First-principles data

Formula & Space group & System & Method & Remark & Result & experiment \\
\hline
BaZn2P2 & I4/mmm & - & DFT (PBEsol) & - & lattice constant a 3.972 Å; lattice constant c 13.03 Å; density 5.333 g/cm³; mean distance to the nearest neighbour 2.634 Å & a = 4.019, c = 13.228 Å (diffraction) \\
Bi₂Zn & I4/mmm, tetragonal & - & PBE+D3(BJ) & - & volume 25.6 Å³/atom & - \\
A-gadolinium sesquioxide & - & -3% uniaxial strain parallel to [112̄0] & DFT (r2SCAN) & - & calculated band gap 4.13 eV & unstrained Gd2O3 (Ia-3): band gap = 5.6 eV \\
V5B2Si & I4/mcm & +1.2% uniaxial strain along [100] & PET-OMat-S (machine-learned potential) & - & volume 11.3 Å³/atom & unstrained V5B2Si (I4/mcm): volume = 11.38 Å³/atom (diffraction) \\
GeTe (germanium(II) telluride) & - & two-dimensional (2D) nanosheet & PET-OMAD-S (machine-learned potential) & - & mean in-plane Young's modulus of the sheet 37.14 N/m & - \\
CaCdF₄ & R3̄m, rhombohedral & - & DFT (PBE) & without LO-TO splitting & highest zone-center phonon 323 cm-1 & - \\
TaNbCN & Pmm2 & on the lattice of TaWCN & SCAN & - & density of states within about 0.2 eV of the Fermi level 0.493 states/eV per atom; mean Fermi velocity 4.035 10⁵ m/s & - \\
high quartz (silicon(IV) oxide) & - & -2.4% (0001) biaxial strain, out-of-plane dimension fixed & BKS (force field) & - & energy relative to the unstrained cell 18.03 meV/atom; mean in-plane stress, positive in tension -9.003 GPa & - \\
KLiO & P6₃/mmc, hexagonal & - & MACE-MPA-0 (machine-learned potential) & - & volume 14.2 Å³/atom & - \\
hcp elemental rhodium & - & -0.5% uniaxial strain parallel to [0001] & DFT (r2SCAN) & - & density of states within about 0.2 eV of the Fermi level 1.620 states/eV per atom; energy relative to the unstrained cell 0.187 meV/atom; uniaxial stress, positive in tension -1.592 GPa & - \\
Ga₂AlAs₂Sb & Cm, monoclinic & - & PBE+D3 & - & calculated band gap 0.32 eV & - \\
ordered Ga₀.₈Al₀.₂P₀.₆As₀.₄ & Cm, monoclinic & - & HSE06@PBE & - & calculated band gap 2.09 eV & - \\
Pb3GeSn2 & Imm2 & +1.5% biaxial strain in the (010) plane & DFT (PBEsol) & - & density of states within about 0.2 eV of the Fermi level 0.205 states/eV per atom; energy relative to the unstrained cell 3.013 meV/atom; mean in-plane stress, positive in tension 1.000 GPa & - \\
BiSb₃Te₆ & - & two-dimensional (2D) nanosheet & DFT (PBE) & - & lattice constant a 4.328 Å; lattice constant b 7.516 Å; mean distance to the nearest neighbour 3.038 Å; height between the outermost atoms 7.467 Å; shortest distance from Bi to its first shell of neighbours 3.086 Å; longest distance from Bi to its first shell of neighbours 3.238 Å & - \\
Sn₃N₄ (tritin tetranitride) & I4̄3d, cubic & - & DFT (PBEsol) & doubtful: the gap is so narrow that the bands may be inverted & electron effective mass 0.09 m_e & - \\
AlBN2 & Pmc21 & - & DFT (PBEsol) & without LO-TO splitting & highest zone-center phonon 1008 cm-1 & - \\